According to DFT-PBE, L10 GaMn (No. 123) has a volume per atom of 13.5 Å3/atom.
At the DFT-PBEsol level, hexagonal AlTa₃C₂ (No. 194) shows a volume per atom of 13.1 Å3/atom. Experiment gives AlTa3C2 (P63/mmc) a volume of 13.32 Å³/atom (293 K, diffraction).
At the PET-OMAD-S (machine-learned potential) level, monoclinic Pt₄SiGe₃ (No. 6) shows a volume per atom of 15.8 Å3/atom.
According to vdW-DF-cx, Li4NaF5 (I4/mmm) has a volume per atom of 9.6 Å3/atom.